Sr$_2$CoSbO$_6$ (Fm$\bar{3}$m, #225), non-spin-polarized by r2SCAN+U => volume 11.8 A^3/atom
Hf$_2$NbTe$_2$ (I4/mmm, #139) by vdW-DF3-opt2 => volume 23.6 A^3/atom
NaAu$_4$Al$_4$ (I422, #97) by DFT-r2SCAN => volume 20.4 A^3/atom
CoRuZnB$_2$ (Amm2, #38) by r2SCAN+rVV10 => volume 9.7 A^3/atom
Te3I2 (C2/m) by optB86b-vdW => volume 38.5 A^3/atom
LiCa2Al (P4/mmm) by DFT-PBEsol => volume 27.3 A^3/atom
KMgScTe$_3$ (Cmcm, #63) by DFT-r2SCAN => volume 32.9 A^3/atom
BaHf2Se4 (C2/m) by r2SCAN+rVV10 => volume 27.0 A^3/atom
LiMg$_2$Pt$_2$Sb$_2$ (P$\bar{4}$m2, #115) by DFT-r2SCAN => volume 18.6 A^3/atom
SrCo$_2$PtO$_6$ (C2/m, #12) by DFT-r2SCAN => volume 12.7 A^3/atom
Ti$_4$Ag$_7$Ga$_5$ (P4/mmm, #123) by r2SCAN+rVV10 => volume 16.0 A^3/atom
CsRbLi$_2$O$_2$ (Immm, #71) by DFT-r2SCAN => volume 23.0 A^3/atom
La5AcIn2 (I4/mmm) by DFT-r2SCAN => volume 33.6 A^3/atom
Rb$_3$SbTe$_4$ (I$\bar{4}$3m, #217) by r2SCAN+rVV10 => volume 41.2 A^3/atom
BaCdPb$_3$ (I4mm, #107) by DFT-r2SCAN => volume 33.9 A^3/atom
Na2F (R-3m) by r2SCAN+rVV10 => volume 19.0 A^3/atom
BPO$_3$F$_2$ (Cc, #9) by DFT-r2SCAN => volume 11.4 A^3/atom
hexagonal lithium borohydride (P6$_3$mc, #186) by DFT-r2SCAN => volume 9.1 A^3/atom
KCuAu2S2 (P21/m) by DFT-r2SCAN => volume 25.6 A^3/atom
PWO (I4$_1$/amd, #141) by r2SCAN+rVV10 => volume 17.1 A^3/atom; vs experiment: PbWO4 (I41/a): volume 14.99 Å³/atom (290 K, diffraction)
LaCuC$_2$ (Amm2, #38) by r2SCAN+rVV10 => volume 14.4 A^3/atom
Zr$_6$OsPb$_2$ (Cmcm, #63) by DFT-r2SCAN => volume 21.9 A^3/atom
LaBe$_2$Al (Cmmm, #65) by DFT-r2SCAN => volume 20.6 A^3/atom
TiTaB4 (P6/mmm) by DFT-r2SCAN => volume 8.8 A^3/atom